crystal & space group & system & experiment & theory & calculated band gap [eV] \\
\hline
BiSbSeTe2 & P1 & sheared by +6.75% between the [100] and [001] axes & - & r²SCAN+rVV10 & 0.29 \\
cobaltous chloride (CoCl2) & P-3m1 & in the CoBr2 lattice & unstrained CoCl2 (R-3m): optical gap 3.35 eV (single crystal, charge-transfer absorption edge) & HSE06 & 4.23 \\
LaScB6C6 & R3m & - & - & rev-vdW-DF2 & 0.00 \\
AuAlSe2 & - & free-standing 2D crystal, both in-plane lattice constants changed by +3% & - & RPBE & 0.68 \\
wurtzite ZnSe & P63mc & - & band gap 2.8 eV (wurtzite, 300 K, direct) & LDA & 0.93 \\
ordered Na0.5Li0.5H & P4/mmm & -1% (001) biaxial strain & - & r2SCAN & 4.37 \\
stishovite (silicon(IV) oxide) & - & at 5 GPa & SiO2 (P42/mnm) at ambient pressure: optical gap 8.75 eV (single crystal, 290 K, optical absorption threshold) & PBE0 & 8.51 \\
scandium orthoniobate (ScNbO4) & P21 & - & ScNbO4 (monoclinic wolframite-type, P2/c): band gap 4.8 eV (powder, UV-vis diffuse reflectance) & HSE06 & 4.17 \\
WSeTe & P3m1 & - & - & HSE06 & 0.56 \\
zinc monoxide (ZnO) & - & +1.6% [1-100] uniaxial strain, lateral dimensions fixed & unstrained ZnO (wurtzite, P63mc): band gap 3.37 eV (bulk) & LDA & 0.64 \\
In2GaP3 & Imm2 & sheared by +3.38% between the [010] and [100] axes & - & HSE06@PBE & 1.58 \\
ordered Ge0.5Si0.5O2 & C2 & - & - & PBE+D3(BJ) & 4.14 \\
ordered In0.5Al0.5N & P3m1 & +1% (0001) biaxial strain & In0.5Al0.5N (alloy, wurtzite, P63mc): optical gap 2.56 eV (film, sputtered on sapphire, degenerate n-type 10^20-10^21 cm-3, Burstein-Moss shifted) & r²SCAN+D3(BJ) & 1.43 \\
Pb2SnTiO6 & P4/mmm & - & - & WC & 2.29 \\
Ta3VO10 & Amm2 & +2.25% (100) biaxial strain & - & PBEsol & 1.52 \\
CdSnGe2O4 & I4mm & - & - & rev-vdW-DF2 & 0.25 \\
YInN2 & R-3m & at 3 GPa & - & HSE06@PBE & 2.92 \\
rutile GeO2 & P42/mnm & - & band gap 4.68 eV (rutile, 10 K, optical absorption) & HSE06@PBE & 3.42 \\
cubic perovskite rubidium germanium triiodide & - & at 2 GPa & - & GW (G0W0@PBE) & 0.74 \\
Bi3Sb3Se2STe6 & - & free-standing 2D crystal & - & HSE06 & 1.40 \\
HfZrN2 & C2/m & -1.5% uniaxial strain along [001] & - & BLYP & 0.00 \\
MgAl2S2Se2 & I41md & - & - & LDA & 1.67 \\
titanium trialuminide (TiAl3) & Pm-3m & in the HfAl3 lattice & unstrained TiAl3 (phase not stated): band gap 0 eV (metallic, no gap) & PBEsol & 0.00 \\
lithium scandium oxide (LiScO2) & P41212 & - & - & HSE06 & 5.91 \\